Computed values

With DFT-r2SCAN, we obtain for Ti3AlN4 in Pm-3m a strongest Raman line efficiency of 0 ×10⁻⁹ per cm per sr and a total Raman efficiency of 0 ×10⁻⁹ per cm per sr.

With DFT-r2SCAN, we obtain for W7Ta in Im-3m a strongest Raman line efficiency of 0 ×10⁻⁹ per cm per sr and a total Raman efficiency of 0 ×10⁻⁹ per cm per sr.

Calculations on Mg3CuO4 in Pm-3m with DFT-r2SCAN yield a strongest Raman line efficiency of 0 ×10⁻⁹ per cm per sr and a total Raman efficiency of 0 ×10⁻⁹ per cm per sr.

Calculations on NbCuGa2 in P4/mmm with DFT-r2SCAN yield a strongest Raman line efficiency of 0 ×10⁻⁹ per cm per sr and a total Raman efficiency of 0 ×10⁻⁹ per cm per sr.

Calculations on CsCl-type strontia with DFT-r2SCAN yield a strongest Raman line efficiency of 0 ×10⁻⁹ per cm per sr, a total Raman efficiency of 0 ×10⁻⁹ per cm per sr and a mean electronic permittivity of 4.09. Experiment gives SrO (Fm-3m) an electronic permittivity of 3.46.

With DFT-r2SCAN, we obtain for Co3Al3Si in R-3m a strongest Raman line efficiency of 0 ×10⁻⁹ per cm per sr and a total Raman efficiency of 0 ×10⁻⁹ per cm per sr.

With r2SCAN+U, we obtain for CoTlF3 in Pm-3m a strongest Raman line efficiency of 0 ×10⁻⁹ per cm per sr and a total Raman efficiency of 0 ×10⁻⁹ per cm per sr.

Calculations on TaTi3N4 in Pm-3m with DFT-r2SCAN yield a strongest Raman line efficiency of 0 ×10⁻⁹ per cm per sr and a total Raman efficiency of 0 ×10⁻⁹ per cm per sr.